LAK run on triclinic Cd2HgZnS4 (#1) finished: calculated VBM–CBM gap = 1.51 eV
MACE-MPA-0 (machine-learned potential) run on tetragonal calcium silicon nitride (#129) finished: lowest zone-center optical phonon frequency (negative if imaginary) = 151.0 cm⁻¹
DFT-PBEsol run on tetragonal BaSrHf2O6 (#123) finished: CBM effective mass = 0.46 m0
HSE06+D3(BJ) run on IrSnTe4 (P2/m) finished: DOS near EF (about ±0.2 eV) = 0.254 states/eV per atom, isotropic shear modulus μ (Hill approximation) = 40.29 GPa, Hill Young's modulus EH = 102.1 GPa, νH = 0.267, longitudinal sound velocity vl (polycrystalline) = 3.762 km s⁻¹, S-wave velocity of the polycrystalline material = 2.120 km s⁻¹
WC run on Ba3Li3CdAu4 (Cm) (remark: doubtful: it includes the strain energy of another functional's geometry) finished: formation enthalpy = -0.56 eV/atom
PET-OMat-S (machine-learned potential) run on orthorhombic BaRuN3 (#26) finished: lowest zone-center optical phonon frequency (negative if imaginary) = 44.17 cm⁻¹
hybrid DFT (HSE06) run on monoclinic In5AlP6 (#6), +1.5% biaxial strain parallel to (010) finished: a = 7.241 Å, unit cell dimension b = 4.080 Å, c = 10.24 Å, calculated density = 4.319 g/cm3, average distance from each atom to its closest neighbor = 2.504 Å, shortest In nearest-neighbour distance = 2.539 Å
DFT (r2SCAN) run on orthorhombic FePd3B4 (#25), up-up-down spin configuration (remark: doubtful) finished: total energy with respect to the ferromagnetically initialised state = -3.452 meV per Fe atom
TASK run on COS (R3m) finished: calculated VBM–CBM gap = 6.07 eV
PET-OMat-S (machine-learned potential) run on cubic SrMgZrVO6 (#216) finished: cell volume per atom = 12.8 A^3/atom
rVV10 run on 2H-TaS2 (P63/mmc) finished: formation enthalpy = -1.14 eV/atom; vs experiment: formation enthalpy -354 kJ/mol (powder, Kubaschewski's thermochemical tables)
hybrid DFT (HSE06) run on tetragonal Mn4Fe3Ni (#115) finished: calculated VBM–CBM gap = 0.00 eV
rVV10 run on tetragonal carbon diselenide (#136) finished: lowest zone-center optical phonon frequency (negative if imaginary) = 27.74 cm⁻¹
RS-DDH run on tetragonal SrCuSeF (#129), -0.75% biaxial strain parallel to (001) finished: calculated VBM–CBM gap = 2.64 eV; vs experiment: SrCuSeF (P4/nmm): band gap 2.8 eV (film, UV-vis-NIR optical transmission)
N12 run on BaMgAgGa (R3m) finished: cell volume per atom = 27.6 A^3/atom
MACE-MPA-0 (machine-learned potential) run on In2Al2PAs3 (Cmm2), -3% biaxial strain in the (001) plane finished: elastic strain energy = 11.22 meV per atom, mean in-plane stress σ∥ (positive = tensile) = -2.465 GPa
rVV10 run on monoclinic C8H7NO2 (#4) finished: calculated VBM–CBM gap = 2.37 eV
TM run on tetragonal HfPtMn (#107) finished: DOS near EF (about ±0.4 eV) = 0.617 states/eV per atom, maximum atom-resolved spin moment = 3.332 μ_B
DFT (r2SCAN) run on rhombohedral SrLu2HfO6 (#148), +1% biaxial strain parallel to (0001) finished: calculated direct band gap = 4.407 eV
hybrid DFT (HSE06) run on rhombohedral ordered Mg0.25Hg0.75S (#160), uniaxially strained by +2% along [1-100], zero transverse strain finished: average distance from each atom to its closest neighbor = 2.538 Å, shortest S nearest-neighbour distance = 2.464 Å, largest S–ligand distance in the first coordination shell = 2.582 Å
hybrid DFT (HSE06) run on tetragonal Sr2FeTaO6 (#123) finished: maximum atom-resolved spin moment = 4.250 μ_B
DFT (LDA) run on hexagonal Mn2Rh3Ge (#194) (remark: not the ground state) finished: calculated VBM–CBM gap = 0.00 eV
mBEEF run on trigonal Ti2W2Cu3 (#156) (remark: doubtful: it includes the strain energy of another functional's geometry) finished: formation enthalpy = 0.05 eV/atom
DFT-PBEsol run on trigonal ordered Si0.5Ge0.125Sn0.375 (#156), +1.6% biaxial strain parallel to (0001) finished: cell volume per atom = 26.1 A^3/atom
hybrid DFT (HSE06) run on rhombohedral LaNa3S3 (#148) finished: strong-absorption onset (α = 10 μm⁻¹) = 4.346 eV, spectral reflectance at 589 nm = 12.73 %, index of refraction n for 589 nm light = 2.110, k (589 nm) = 0.000, index of refraction n for 193 nm light = 1.928, k (193 nm) = 1.073
HLE17 run on cubic CoNiAl4O8 (#216) (remark: not the ground state) finished: DOS near EF (about ±0.4 eV) = 0.256 states/eV per atom, spin polarization around the Fermi energy = -100 %, maximum atom-resolved spin moment = 2.623 μ_B
DFT-PBEsol run on orthorhombic magnesium gallate (#62), +1.12% shear deformation between [100] and [010] finished: elastic strain energy = 0.208 meV per atom, τ = 0.622 GPa
MS2 run on triclinic HgGaAlSe3Te (#1) (remark: doubtful: it includes the strain energy of another functional's geometry) finished: formation enthalpy = -0.56 eV/atom
mBJ run on rhombohedral Pb3MgSe4 (#166) finished: calculated VBM–CBM gap = 0.93 eV
r2SCAN+D3(BJ) run on SeO2 (P42/mbc), at 3 GPa finished: relative change in volume ΔV/V0 = -7.655 %
DFT (r2SCAN) run on monoclinic BaSrGe2Se4 (#10) finished: calculated direct band gap = 1.556 eV
PBEsol+DMFT run on NbW4Si3C8 (P3m1) finished: largest lasting magnetic moment of any d shell in the paramagnetic regime = 0.062 μ_B, largest instantaneous d-shell magnetic moment = 1.656 μ_B, quasiparticle mass renormalization = 1.010